DFT results

When InGa2Sb3 (I-4m2) is calculated with PET-MAD-S 1.6+D3(BJ) (machine-learned potential), the lowest optical phonon frequency at Γ (imaginary shown as negative) is 46.81 1/cm, the Tr(κ$_L$)/3 at 300 K is 14.57 W/(m K), the in-plane (⊥ c) lattice thermal conductivity at 300 K is 16.21 W/(m K) and the isotopically pure lattice thermal conductivity κ$_{pure}$ at 300 K, averaged over x, y and z is 14.73 W/(m K). When LaPtIn$_3$ (No. 107) (under biaxial strain of +1% in the (001) plane) is calculated with r2SCAN (remark: without LO-TO splitting), the highest phonon wavenumber at q = 0 (without LO–TO splitting) is 189 1/cm. We ran LDA on Ca4AsP11 (P1) (-2% biaxial strain in the (100) plane) and found that its theoretical minimum direct energy gap is 1.215 eV. Experiment gives Cs2HfF6 (P-3m1) a volume of 19.65 Å³/atom (diffraction). We ran PBEsol on Cs2HfF6 (P-3m1) and found that its atomic volume is 19.3 Å3/atom. We ran MGGAC on CrRh$_4$ (No. 87) (uniaxial [100] strain of -1%) and found that its net magnetic moment μ is 0.35 μ_B/atom. We ran HSE06 on CsOsF$_6$ (No. 166) (+3.6% shear deformation between [1-100] and [11-20]) and found that its maximum atom-resolved spin moment is 1.726 μB, its strain energy per atom is 0.530 meV atom⁻¹ and its shear component of the stress tensor is 0.239 GPa. When CaNiC2 (Amm2) is calculated with MACE-MPA-0 (machine-learned potential), the bulk modulus B is 109 GPa. We ran LDA on SnVS$_3$Se (No. 156) and found that its atomic volume is 19.6 Å3/atom. When InSbS$_2$ (No. 123) is calculated with PBEsol+D3(BJ), the atomic volume is 21.7 Å3/atom. When BeCdZnS$_3$ (No. 8) is calculated with PBEsol, the theoretical minimum direct energy gap is 2.138 eV. We ran HSE06 on HfPtAgCu (No. 119) (remark: doubtful: it includes the strain energy of another functional's geometry) and found that its formation energy from the elements is -0.44 eV/atom. We ran MACE-MPA-0 (machine-learned potential) on TaRh$_2$Al (No. 225) and found that its atomic volume is 14.8 Å3/atom. We ran r2SCAN on Ag$_2$GaBSe$_3$S (No. 1) and found that its average Se nearest-neighbor distance is 2.085 angstrom. When Nb2Ru (P-3m1) (at 2 GPa) is calculated with HSE06 (remark: without LO-TO splitting), the highest phonon wavenumber at q = 0 (without LO–TO splitting) is 259 1/cm. When Sr$_2$BiSb$_2$ (No. 71) is calculated with r2SCAN, the atomic volume is 33.8 Å3/atom. When CdScAsS (No. 160) is calculated with sX-LDA, the atomic volume is 26.1 Å3/atom. When Ti3Rh2Pt (P4/mmm) (on the lattice of Sc3Rh2Pt) is calculated with rev-vdW-DF2, the electronic DOS in a window of about ±0.2 eV centered on the Fermi energy is 1.660 states/eV per atom. When CaLaRuNi (No. 38) is calculated with LDA, the electronic DOS in a window of about ±0.2 eV centered on the Fermi energy is 1.037 states/eV per atom and the average band velocity magnitude at E$_F$ is 2.140 10⁵ m/s. When MgZnRb$_2$F$_6$ (No. 225) is calculated with HSE06, the theoretical bandgap is 8.05 eV. In the lab, CaAl2Si2O8 (P-1) shows a volume of 12.85 Å³/atom (diffraction). When CaAl$_2$Si$_2$O$_8$ (No. 147) is calculated with HSE06, the atomic volume is 12.9 Å3/atom. When Ba$_2$CuPdSn$_6$ (No. 38) is calculated with r2SCAN+SOC, the atomic volume is 27.1 Å3/atom. When YPd$_7$ (No. 225) is calculated with SevenNet-l3i5 (machine-learned potential), the lowest optical phonon frequency at Γ (imaginary shown as negative) is 82.23 1/cm. We ran HSE06 on Cd$_5$S$_4$Se (No. 160) and found that its lowest optical phonon frequency at Γ (imaginary shown as negative) is 28.38 1/cm. When Cs$_2$SnI$_3$Br (No. 107) is calculated with HSE06, the theoretical bandgap is 1.37 eV.